CaMnO6Se2 in Pc; r²SCAN+U; volume per atom: 13.7 A^3/atom
CrF3Fe2O3 in P-1; r²SCAN+U; heat of formation: -2.23 eV atom⁻¹
CaPt(CN)2 in C2/m; DFT (r2SCAN); crystal density: 4.64 g/cm3; energy relative to competing phases: 230 meV/atom; cohesive energy (E_coh): 5.88 eV atom⁻¹
CuF6Nb in R-3; B3LYP; computed band gap: 2.70 eV
Cr3MgO6 in R3; r²SCAN+rVV10; volume per atom: 9.5 A^3/atom
Sc2Ni3Be14 in R-3m; DFT (PBE); crystal density: 3.43 g/cm3; energy relative to competing phases: -4 meV/atom; cohesive energy (E_coh): 4.21 eV atom⁻¹; DOS(EF): 0.33 per eV per atom
Cs2NbSCl5 in I4mm; DFT (PBE); volume per atom: 33.8 A^3/atom
AgMnF4 in P21/c; r²SCAN+U; crystal density: 5.07 g/cm3; energy relative to competing phases: -14 meV/atom
PdSSe in Pca21; r²SCAN+rVV10; crystal density: 5.87 g/cm3; energy relative to competing phases: 16 meV/atom; cohesive energy (E_coh): 3.72 eV atom⁻¹
Br6K2Ni in P21/c; r²SCAN+rVV10; heat of formation: -1.08 eV atom⁻¹
CrMn2O6 in P42/mnm; r²SCAN+rVV10; largest site-resolved magnetic moment: 2.39 μB; magnetisation μ0M: 0.00 T; FM stabilisation energy against the most favourable competing order: -37 meV per magnetic atom
strontiofluorite (F2Sr); a Pourbaix diagram (r²SCAN, with tabulated energies of ions and oxides); peak dissolved plus gaseous atom fraction on an O- and H-free basis for 5 ≤ pH ≤ 9 and 0.6 ≤ E ≤ 1 V: 100 %; V(O-containing solid products)/V(parent) at the parent's least stable point for pH = 5 to 9 and E = 0.6 to 1 V: 0.0; maximum aqueous decomposition free energy between pH 5 and 9 and between 0.6 and 1 V: 0.18 eV atom⁻¹; decimal logarithm of the peak solubility in mol/kg for 5 ≤ pH ≤ 9 and 0.6 V ≤ E ≤ 1 V: -2.9
Br4GeRb2 in I4/mmm; hybrid DFT (HSE06); computed direct band gap: 1.68 eV
Co2Ge7Th3 in Cmmm; DFT (r2SCAN); crystal density: 9.50 g/cm3; energy relative to competing phases: 1 meV/atom; cohesive energy (E_coh): 5.13 eV atom⁻¹; DOS(EF): 0.30 per eV per atom
CaPdSn in P-62m; DFT (PBE); heat of formation: -0.77 eV atom⁻¹
TaW in Fd-3m; DFT (r2SCAN); shear modulus of elasticity: 75 GPa; Young's modulus: 206 GPa
AlO6OsSr2 in C2; r²SCAN+rVV10; computed band gap: 1.08 eV
Ba2P2S6 in P21/c; r²SCAN+rVV10; net spin moment: 0.00 μ_B/atom
LiMgMn2O4 in C2/c; PBE+U; volume per atom: 10.2 A^3/atom
CaAgCuF6 in R-3; DFT (r2SCAN); crystal density: 4.11 g/cm3; energy relative to competing phases: 86 meV/atom; cohesive energy (E_coh): 3.97 eV atom⁻¹
Cl6CsPa in P-31c; r²SCAN+rVV10; volume per atom: 34.4 A^3/atom
CaIr3In4 in P4/mmm; DFT (r2SCAN); heat of formation: -0.35 eV atom⁻¹
PbBiTh4N4 in Cmme; r²SCAN+rVV10; net spin moment: 0.00 μ_B/atom
NaMn3SbO6 in C2; r²SCAN+U; crystal density: 4.95 g/cm3; energy relative to competing phases: 44 meV/atom